Crystal  Space group  Case  experiment  Method  Remark  Formation energy [eV/atom]
Cu8AgAu  No. 10  -  -  HSE06  -  0.05
HgPb2SnTe4  P2/m  -  -  r2SCAN  -  -0.31
LiH2OCl  No. 51  -  LiH2OCl (Cmcm): formation enthalpy = -712.5 kJ/mol (powder, 298.15 K, National Bureau of Standards evaluation of thermochemical measurements)  TM  -  -1.39
SnGe4Se3Te2  No. 107  -  -  LDA  -  -0.16
Pb2Si3O8  C2/m  -  -  MS2  doubtful: it includes the strain energy of another functional's geometry  -2.28
Ru2CuNiAl4  P4mm  -  -  PET-OMat-S (machine-learned potential)  -  -0.57
La4Y4SnGe3O2  No. 38  -  -  PBEsol  -  -1.48
Pb2CdS2Se  C2  -  -  r2SCAN  -  -0.67
L12 Ni3Ge  No. 221  -  formation enthalpy = -117 kJ/mol  rVV10  -  -0.23
BaCuSO  No. 47  -  -  MACE-MPA-0 (machine-learned potential)  -  -1.20
NbVRu3Ge2  No. 160  -  -  TPSS  doubtful: it includes the strain energy of another functional's geometry  -0.39
InAlNSb  No. 156  -  -  PET-OMat-S (machine-learned potential)  -  -0.01
Ga3PAsSb  P3m1  P3m1 order with 17% unlike pairs  -  r2SCAN-L  doubtful: it includes the strain energy of another functional's geometry  -0.32
WVSSe2Te  P3m1  -  -  r2SCAN+rVV10  -  -0.63
Y3NiCd2  No. 164  -  -  r2SCAN  -  -0.33
CaSnCl6  No. 148  -  -  WC  doubtful: it includes the strain energy of another functional's geometry  -1.50
Co2Fe3Sn3  No. 47  -  -  mBEEF  doubtful: it includes the strain energy of another functional's geometry  0.10
KBiSSe  No. 8  -  -  r2SCAN  -  -0.92
La2Cr2CSi2  No. 139  -  -  r2SCAN+rVV10  -  -0.40
In3Al2N2Sb3  No. 160  -  -  LDA  doubtful: it includes the strain energy of another functional's geometry  -0.01
RbSrCl3  No. 148  -  -  PBEsol+D3  doubtful: it includes the strain energy of another functional's geometry  -2.56
K5Br4I  No. 12  -  -  PET-MAD-S 1.6 (machine-learned potential)  -  -2.04
WRh7  No. 225  -  -  PET-OMat-S (machine-learned potential)  -  -0.10
FrCrTe2  R-3m  -  -  MS2  -  -0.64